We ran MACE-MPA-0 (machine-learned potential) on ZnInPO (space group Pmc21) and found that its volume is 18.3 Å³/atom.
We ran HSE06 on CdHgZn4Se2Te4 (space group C222, #21) (1:1 superlattice) and found that its volume is 26.0 Å³/atom.
We ran rev-vdW-DF2 on Re2S2SeTe (space group P3m1, #156) and found that its volume is 19.7 Å³/atom.
We ran CHGNet 0.3.0 (machine-learned potential) on hexagonal MgB2 and found that its volume is 9.6 Å³/atom. In the lab, MgB2 (P6/mmm) shows a volume of 9.68 Å³/atom (diffraction).
We ran MS-B86bl on FeB-type TiSi and found that its volume is 14.9 Å³/atom.
We ran OFR2 on NiAs-type AlAs (space group P63/mmc, #194) and found that its volume is 18.0 Å³/atom. In experiments on AlAs (F-43m), the volume is 22.67 Å³/atom (diffraction).
We ran r2SCAN on BaLiCuO2 (space group Imma, #74) (1:1 superlattice) and found that its volume is 16.2 Å³/atom.
When Cr2Ru3Rh3Zn4 (space group Pmmm, #47) (1:1 superlattice) is calculated with MACE-MPA-0 (machine-learned potential), the volume is 13.6 Å³/atom.
We ran r2SCAN on Sc2B (space group Fd-3m, #227) and found that its volume is 21.3 Å³/atom.
We ran r2SCAN on Zr2CuAsP (space group P3m1) (4 + 4 superlattice) and found that its volume is 17.2 Å³/atom.
We ran PBEsol on Sc4Ag2MgCu (space group Amm2, #38) (1:1 superlattice) and found that its volume is 19.2 Å³/atom.
When anatase-type ZrO2 (space group I41/amd, #141) is calculated with rigid-ion Morse (force field), the volume is 14.2 Å³/atom. As measured, ZrO2 (P21/c) has a volume of 11.72 Å³/atom (diffraction).
When CuNiO2 (space group P-4m2, #115) (2:2 superlattice) is calculated with MACE-MPA-0 (machine-learned potential), the volume is 11.0 Å³/atom.
We ran PBEsol on HfRu2Cu (space group P4/mmm, #123) and found that its volume is 14.4 Å³/atom.
We ran PBEsol on Mn2AlIn (space group P4/mmm) and found that its volume is 14.6 Å³/atom.
We ran r2SCAN on Ag2In2SeSTe2 (space group R3m) (1 + 1 superlattice) and found that its volume is 30.4 Å³/atom.
We ran PBEsol on LiSmTe2 (space group R-3m, #166) and found that its volume is 28.6 Å³/atom.
When HgCu2SbSe4 (space group I-42m, #121) is calculated with PBEsol, the volume is 24.8 Å³/atom.
When Ca4LaLuGe2N2 (space group P4/mmm, #123) (1:1 superlattice) is calculated with PBEsol, the volume is 21.3 Å³/atom.
When Ti2CdAu (space group P21/m) (4 + 4 superlattice) is calculated with PBEsol, the volume is 17.2 Å³/atom.
We ran SevenNet-l3i5 (machine-learned potential) on HfFe4Zn (space group F-43m, #216) and found that its volume is 12.8 Å³/atom.
We ran r2SCAN on V2Ru3Ir3 (space group R-3m, #166) (1:1 superlattice) and found that its volume is 13.6 Å³/atom.
We ran N12 on alpha-CuInSe2 and found that its volume is 24.3 Å³/atom. In the lab, it shows a volume of 24.30 Å³/atom (293 K, diffraction).
When BaHOBr (space group P63mc, #186) is calculated with r2SCAN, the volume is 23.7 Å³/atom.